DFT results

AlAg$_3$Mn$_2$ (P4mm, No. 99); PET-OMat-S (machine-learned potential); cell volume per atom 16.1 Å^3/atom
SnO (Pmn2$_1$, No. 31), biaxially strained by -0.5% in the (100) plane; LDA; calculated bandgap 1.30 eV; vs lab value: unstrained SnO (P4/nmm): band gap = 0.7 eV